Simulation summary

At the r2SCAN+rVV10 level, BiCd2KCsSb (P3m1) shows a mean atomic volume of 38 Å3/atom. According to DFT (r2SCAN), Sn4GaCa2 (I4/mmm) has a mean atomic volume of 28 Å3/atom. At the DFT (r2SCAN) level, TiMoFe4 (F-43m) shows a mean atomic volume of 13 Å3/atom. According to r2SCAN+U, CaCoP2O8 (C2/m) has a mean atomic volume of 12 Å3/atom. According to r2SCAN+U, CeK2CsI6 (R3) has a mean atomic volume of 53 Å3/atom. At the DFT (r2SCAN) level, Mg3As2O8 (I-4) shows a mean atomic volume of 11 Å3/atom. At the DFT (r2SCAN) level, AlIn2PdIr2Zr3 (Amm2) shows a mean atomic volume of 19 Å3/atom. According to r2SCAN+rVV10, Au3Rb6IBr2 (C2/m) has a mean atomic volume of 42 Å3/atom. At the r2SCAN+rVV10 level, Sc2CeBr6 (C2/m) shows a mean atomic volume of 29 Å3/atom. According to DFT (r2SCAN), TiZnO3 (R-3c) has a mean atomic volume of 10 Å3/atom. According to r2SCAN+U, V2O2F3 (Cc) has a mean atomic volume of 12 Å3/atom. According to DFT (r2SCAN), Sn2Y (Cmmm) has a mean atomic volume of 26 Å3/atom. According to DFT (r2SCAN), V6WFe5 (Immm) has a mean atomic volume of 13 Å3/atom. According to DFT (r2SCAN), VCrNaSe4 (Pm) has a mean atomic volume of 23 Å3/atom. According to DFT (r2SCAN), Sr8Ag2Al (Cm) has a mean atomic volume of 42 Å3/atom. According to DFT (r2SCAN), In2Ir3Zr2 (R-3m) has a mean atomic volume of 19 Å3/atom. At the DFT (r2SCAN) level, Al2Cu2Zr (P4/nmm) shows a mean atomic volume of 16 Å3/atom. At the r2SCAN+rVV10 level, NbOBr2 (C2) shows a mean atomic volume of 23 Å3/atom. At the r2SCAN+rVV10 level, C7H6N4 (P21/c) shows a mean atomic volume of 10 Å3/atom. According to DFT (r2SCAN), Ag2Sr2AsP (P-6m2) has a mean atomic volume of 24 Å3/atom. At the DFT (r2SCAN) level, BeCu2GeSe4 (I-42m) shows a mean atomic volume of 20 Å3/atom. At the r2SCAN+rVV10 level, NbCs3Po4 (I-43m) shows a mean atomic volume of 49 Å3/atom. At the DFT (r2SCAN) level, Ga3Nb5 (I4/mcm) shows a mean atomic volume of 17 Å3/atom. Experiment gives it a volume of 16.78 Å³/atom (diffraction). At the r2SCAN+rVV10 level, C12H14HgN6S2 (P-1) shows a mean atomic volume of 11 Å3/atom.